Simulation summary

cubic perovskite YRh₃B was studied in DFT (r2SCAN), where its absolute Raman efficiency of the dominant peak equals 0 ×10⁻⁹ per cm per sr and its Raman scattering efficiency dS/dΩ summed over all modes equals 0 ×10⁻⁹ per cm per sr.

La2YTaO7 (Cmcm) was studied in DFT (r2SCAN) (remark: has imaginary modes), where its electronic dielectric constant equals 4.40, its refractive index equals 2.10, its birefringence equals 0.029, its R (below Eg) equals 0.126, its high-frequency polarizability α∞ equals 20.4 Å³ per formula unit and its highest LO frequency of the IR-active modes equals 690 cm^-1.

Within DFT (r2SCAN), ScCoSi (#62) (remark: without LO-TO splitting) is found to have a maximum zone-center phonon frequency (no LO-TO splitting) of 410 cm^-1.

Within DFT (r2SCAN), Heusler LuPd₂In is found to have a phonon contribution to the Helmholtz free energy (T = 50 K) of 18 meV/atom, a phonon contribution to the Helmholtz free energy (T = 100 K) of 10 meV/atom, a phonon contribution to the Helmholtz free energy (T = 200 K) of -19 meV/atom, a phonon contribution to the Helmholtz free energy (T = 298 K) of -60 meV/atom, a phonon contribution to the Helmholtz free energy (T = 600 K) of -230 meV/atom and a phonon contribution to the Helmholtz free energy (T = 1000 K) of -515 meV/atom.

Within hybrid DFT (HSE06), BaBi₂F₁₂ (#1) is found to have an electronic dielectric constant of 2.33, a refractive index of 1.53, a birefringence of 0.025, a R (below Eg) of 0.043 and a high-frequency polarizability α∞ of 16.9 Å³ per formula unit.

kyawthuite (bismuth antimonate) was studied in DFT (r2SCAN), where its rms displacement of O along one axis at 0 K equals 5.6 pm, its rms displacement of O along one axis at 300 K equals 8.3 pm, its rms displacement of Sb along one axis at 0 K equals 2.8 pm, its rms displacement of Sb along one axis at 300 K equals 5.5 pm, its rms displacement of Bi along one axis at 0 K equals 3.1 pm and its rms displacement of Bi along one axis at 300 K equals 7.8 pm.

Within r²SCAN+U, MnTaO₄ (#2) (at 600 K) is found to have a lattice thermal conductivity of 4.2 W/(m·K), a κL (isotopically pure) of 4.2 W/(m·K), a lattice thermal conductivity at a grain size of 100 nm of 3.3 W/(m·K), a lattice heat diffusivity of 1.2 mm²/s, an isochoric heat capacity per unit volume of 3.44 MJ/(m³ K) and a mode-heat-capacity-weighted average anharmonic linewidth as a percentage of frequency of 3.7.

Electron carriers in CaTaNbO₆ (#163) was studied in r²SCAN with spin–orbit coupling (remark: The electrons are so heavy that they may hop rather than move in bands, which the calculation assumes), where its Seebeck coefficient S at T = 600 K and doping concentration 1e+18 cm⁻³ equals -842 uV/K, its Seebeck coefficient S at T = 600 K and doping concentration 1e+19 cm⁻³ equals -644 uV/K, its Seebeck coefficient S at T = 600 K and doping concentration 1e+20 cm⁻³ equals -446 uV/K and its Seebeck coefficient S at T = 600 K and doping concentration 1e+21 cm⁻³ equals -252 uV/K.

Electron carriers in AgGaGeSe₄ (#82) was studied in r²SCAN with spin–orbit coupling, where its Seebeck coefficient S at T = 300 K and doping concentration 1e+18 cm⁻³ equals -282 uV/K, its Seebeck coefficient S at T = 300 K and doping concentration 1e+19 cm⁻³ equals -114 uV/K and its Seebeck coefficient S at T = 300 K and doping concentration 1e+20 cm⁻³ equals -47 uV/K.

Within DFT (r2SCAN), PbFCl-type gadolinium oxide chloride (at 300 K) is found to have a lattice thermal conductivity of 5.4 W/(m·K), a κL (isotopically pure) of 5.5 W/(m·K), a lattice thermal conductivity at a grain size of 100 nm of 4.4 W/(m·K), a lattice heat diffusivity of 2.6 mm²/s, an isochoric heat capacity per unit volume of 2.07 MJ/(m³ K) and a mode-heat-capacity-weighted average anharmonic linewidth as a percentage of frequency of 2.3.

Within HSE06 with spin–orbit coupling, electron carriers in BaSr₂(PO₄)₂ (#166) is found to have a Seebeck coefficient S at T = 300 K and doping concentration 1e+18 cm⁻³ of -395 uV/K, a Seebeck coefficient S at T = 300 K and doping concentration 1e+19 cm⁻³ of -210 uV/K, a Seebeck coefficient S at T = 300 K and doping concentration 1e+20 cm⁻³ of -115 uV/K and a Seebeck coefficient S at T = 300 K and doping concentration 1e+21 cm⁻³ of -54 uV/K.

Within DFT (r2SCAN), K₂In₂B₂P₄O₁₆(OH)₂ (#2) is found to have an electronic dielectric constant of 2.58, an ionic dielectric constant of 3.89, a refractive index of 1.61, a birefringence of 0.017, a R (below Eg) of 0.054 and a high-frequency polarizability α∞ of 29.7 Å³ per formula unit.

tin(IV) sulfide (#166) was studied in r²SCAN+rVV10, where its minimum Sn–S interatomic distance equals 2.57 angstrom.

NiAs-type titanium(II) selenide (#194) was studied in DFT (r2SCAN), where its average volume per atom equals 18 A^3/atom. In the lab, TiSe (P63/mmc) shows a volume of 17.06 Å³/atom (diffraction).

Within DFT (r2SCAN), CoCr₂Se₄ (#12) (at 600 K) is found to have an intragrain lattice thermal conductivity along a for a grain size of 100 nm of 1.1 W/(m·K), a lattice thermal conductivity along the b axis within a single 100 nm grain of 1.7 W/(m·K) and a lattice thermal conductivity κL of an individual 100 nm crystallite along the c axis of 1.6 W/(m·K).

Within r²SCAN with spin–orbit coupling, electron carriers in Pb₃SnTe₄ (#123) (remark: The undoped crystal's own electrons and holes change the coefficient by 10 μV/K or more up to 10¹⁹ per cm³ at 300 K, up to 10¹⁹ at 600 K and up to 10²⁰ at 900 K, and the second set's often at heavier doping and lower temperature too. Those values hang on the gap, and on giving electrons and holes the same relaxation time. r2SCAN usually makes a gap too narrow. HSE06 gives these bands a gap of 0.06 eV) is found to have a Seebeck coefficient S at T = 900 K and doping concentration 1e+18 cm⁻³ of -15 uV/K, a Seebeck coefficient S at T = 900 K and doping concentration 1e+19 cm⁻³ of -45 uV/K and a Seebeck coefficient S at T = 900 K and doping concentration 1e+20 cm⁻³ of -136 uV/K.

Within r²SCAN+rVV10, Ga2TeS4 (I4/m) is found to have a phonon contribution to the Helmholtz free energy (T = 50 K) of 38 meV/atom, a phonon contribution to the Helmholtz free energy (T = 100 K) of 35 meV/atom, a phonon contribution to the Helmholtz free energy (T = 200 K) of 18 meV/atom, a phonon contribution to the Helmholtz free energy (T = 298 K) of -9 meV/atom, a phonon contribution to the Helmholtz free energy (T = 600 K) of -132 meV/atom and a phonon contribution to the Helmholtz free energy (T = 1000 K) of -355 meV/atom.

Within DFT (r2SCAN), L12 PdCu₃ (#221) is found to have a Pd phonon band center of 153 cm^-1 and a Cu phonon band center of 164 cm^-1.

MnAlSi (I4mm) (at 300 K) was studied in DFT (r2SCAN), where its third-order anharmonic force in classically sampled thermal configurations as a percent of the harmonic force equals 11, its percentage contribution of four-phonon processes to the scattering of heat-carrying phonons equals 5 and its percent of lattice heat conduction due to interband phonon tunneling equals 0.00.

Within HSE06 with spin–orbit coupling, electron carriers in InAsTe₃ (#11) is found to have a highest power factor normalised by the relaxation time at 300 K with a Seebeck coefficient of magnitude no less than 100 microvolts per K of 2.5 ×10¹⁰ W/(m K² s), a highest power factor normalised by the relaxation time at 600 K with a Seebeck coefficient of magnitude no less than 100 microvolts per K of 16 ×10¹⁰ W/(m K² s) and a highest power factor normalised by the relaxation time at 900 K with a Seebeck coefficient of magnitude no less than 100 microvolts per K of 46 ×10¹⁰ W/(m K² s).

Within DFT (r2SCAN), Li₂CdGeS₄ (#31) is found to have a maximum longitudinal piezoelectric stress coefficient of 0.32 C/m², a maximum d33 over all directions of 6.5 pC/N, a highest shear-mode piezoelectric charge coefficient of 11.2 pC/N, a hydrostatic charge coefficient dh (absolute value) of 0.8 pC/N, a maximum longitudinal piezoelectric voltage coefficient g33* of 90.9 mV m/N and a maximum thickness-mode electromechanical coupling coefficient k_t² of 1.9 %.

In4As3P (P-43m) was studied in HSE06 with spin–orbit coupling, where its intrinsic electrical conductivity divided by the relaxation time at 600 K equals 0.013 ×10¹⁸ per Ω m s and its intrinsic electrical conductivity divided by the relaxation time at 900 K equals 0.15 ×10¹⁸ per Ω m s.

La2SiO4(CN2) (P21/c) was studied in DFT (r2SCAN), where its position of the strongest infrared absorption band equals 2042 cm^-1, its IR intensity of the most intense mode equals 2471 km/mol, its ΣI_IR equals 9496 km/mol and its highest LO frequency of the IR-active modes equals 2098 cm^-1.

orthorhombic triiron boride (#62) was studied in DFT (r2SCAN), where its highest lattice vibrational frequency equals 621 cm^-1, its average phonon frequency ⟨ω⟩ equals 299 cm^-1, its Debye temperature from the mean lattice vibrational frequency equals 573 K, its largest gap in the vibrational density of states (VDOS) equals 112 cm^-1, its zero-point energy equals 55.6 meV/atom and its heat capacity per unit mass at constant volume and 298 K equals 0.463 J/(g K).

Within DFT (r2SCAN), MgHgSi₂P₄ (#82) (at 600 K) is found to have a frequency at 50% cumulative lattice thermal conductivity for 100 nm grains of 114 cm^-1 and a frequency at 90% cumulative lattice thermal conductivity for 100 nm grains of 254 cm^-1.

Within DFT (r2SCAN), Sr₂BiAlS₅ (#36) (at 600 K) is found to have a third-order anharmonic force in classically sampled thermal configurations as a percent of the harmonic force of 27, a percentage contribution of four-phonon processes to the scattering of heat-carrying phonons of 19 and a percent of lattice heat conduction due to interband phonon tunneling of 30.

SrPtTeO₆ (#149) was studied in DFT (r2SCAN), where its highest LO frequency of the IR-active modes equals 684 cm^-1.

Within PBEsol with spin–orbit coupling, Sc₃P₂Te (#194) is found to have an ωp of 3.1 eV, a r.m.s. band velocity at the Fermi level of 0.53 ×10⁶ m/s, a DOS at EF summed over both spin channels of 0.27 per eV per atom, an Eliashberg coupling constant λ of 0.13, an electron–phonon transport coupling constant λtr of 0.16 and a phonon energy at which the cumulative transport electron-phonon coupling reaches half its total of 26 meV.

Within DFT (r2SCAN), KHg(SCN)₃ (#11) (remark: has imaginary modes; without LO-TO splitting) is found to have a maximum zone-center phonon frequency (no LO-TO splitting) of 2175 cm^-1.

Electron carriers in LiGaSi₂O₆ clinopyroxene (#15) was studied in r²SCAN with spin–orbit coupling, where its Seebeck coefficient S at T = 600 K and doping concentration 1e+18 cm⁻³ equals -483 uV/K, its Seebeck coefficient S at T = 600 K and doping concentration 1e+19 cm⁻³ equals -288 uV/K and its Seebeck coefficient S at T = 600 K and doping concentration 1e+20 cm⁻³ equals -117 uV/K.

Within r²SCAN and r²SCAN+rVV10, InGaS₃ (#36) is found to have a n (E ∥ a) of 2.517, a n (E ∥ b) of 2.246 and a refractive index for light polarized along the c axis of 2.541.

Within HSE06 with spin–orbit coupling, lanthanum tantalum oxynitride (#69) is found to have a 900 K intrinsic carrier concentration of 1.1e+16 per cm³.